Calculated properties

Compound & Symmetry & System & measured & Functional & Remark & V/N [Å³/atom] \\
\hline
ordered HgS0.2Se0.8 & R3m, #160 & -1% uniaxial strain along [0001] & - & PET-MAD-S 1.6 (machine-learned potential) & - & 29 \\
rock-salt InSe & Fm-3m, #225 & - & - & r2SCAN meta-GGA & - & 25 \\
CaTiO3 & P4mm, #99 & - & CaTiO3 (Pnma): volume = 11.18 Å³/atom (diffraction) & DFT (PBEsol) & - & 12 \\
C15 NbCr2 & Fd-3m, #227 & - & volume = 14.13 Å³/atom (diffraction) & DFT (PBE) & - & 14 \\
Sr2HfTiO6 & Amm2, #38 & -1.6% biaxial strain in the (010) plane & - & SevenNet-0 (machine-learned potential) & - & 13 \\
ordered Sn0.375Si0.625 & C2/c, #15 & - & - & DFT (PBE) & - & 26 \\
CrMoN2 & Pmm2, #25 & - & - & DFT (PBEsol) & - & 9 \\
face-centered cubic Pd & - & - & volume = 14.75 Å³/atom (diffraction) & DFT (PBE) & - & 15 \\
Li2HfN2 & P-3m1, #164 & - & - & DFT (PBE) & - & 10 \\
LiNbO2 & P-6m2 & - & LiNbO2 (P63/mmc): volume = 9.66 Å³/atom (diffraction) & DFT (PBE) & - & 10 \\
rhombohedral BaTiO3 & - & -3% uniaxial strain along [0001] & unstrained BaTiO3 (R3m): volume = 12.84 Å³/atom (diffraction) & DFT (PBEsol) & - & 13 \\
Al2CS & R3m & - & - & DFT (PBE) & - & 16 \\
Li3Al2 & R-3m, #166 & +2% biaxial strain in the (0001) plane & - & RPBE & - & 17 \\
CeTi & R-3m, #166 & - & - & TPSS & - & 21 \\
wurtzite AlP & P63mc & at 1.5 GPa & - & r2SCAN+D3(BJ) & - & 20 \\
CuCoNi2Al4 & Pmmm, #47 & -1% uniaxial strain along [010] & - & PET-OMat-S (machine-learned potential) & - & 12 \\
Sr3CoAlO6 & R-3c & - & - & PBE+U & - & 13 \\
Al3P2As & P3m1 & +1.5% uniaxial strain along [0001] & - & SevenNet-0 (machine-learned potential) & - & 22 \\
ordered Al0.25In0.75N & Imm2, #44 & - & - & GFN1-xTB (tight binding) & doubtful: it relaxed to a cell whose proportions differ from the given one's by over 8% & 15 \\
cubic SrTiO3 & Pm-3m, #221 & at 3 GPa & SrTiO3 (Pm-3m) at ambient pressure: volume = 11.91 Å³/atom (diffraction) & DFT (PBE) & - & 12 \\
GaAsP2Se6 & R3, #146 & - & - & rVV10 & - & 26 \\
NaMnVF6 & P42nm & - & - & CHGNet 0.3.0 (machine-learned potential) & - & 13 \\
TiTa & Cmmm, #65 & +2.4% uniaxial strain along [100] & - & DFT (PBE) & - & 18 \\
ordered WS0.75Se1.25 & P3m1, #156 & -3% biaxial strain in the (0001) plane & - & PBE+D3(BJ) & - & 18 \\
fluorite-type PtAl2 & - & - & volume = 17.20 Å³/atom (diffraction) & DFT (PBEsol) & - & 17 \\
TiNb3Li4 & Im-3m, #229 & -3% biaxial strain in the (111) plane & - & DFT (PBEsol) & - & 14 \\
SrAl2Si2 & P-3m1 & - & - & PET-OMat-S (machine-learned potential) & - & 23 \\
Sr2SnPbO6 & P4/mmm, #123 & - & - & SevenNet-l3i5 (machine-learned potential) & - & 15 \\
NbSi5C3Ge3 & P3m1 & - & - & DFT (PBEsol) & - & 14 \\
InGaSbAs & Cm, #8 & - & - & PET-MAD-S 1.6 (machine-learned potential) & - & 29 \\
kagome LuMn6Sn6 & P6/mmm & spins alternating (10-11) planes & - & DFT (PBE) & - & 18 \\
alpha-CsSnI3 & Pm-3m & - & CsSnI3 (Pnma): volume = 43.59 Å³/atom (300 K, diffraction) & SevenNet-0+D3(BJ) (machine-learned potential) & - & 47 \\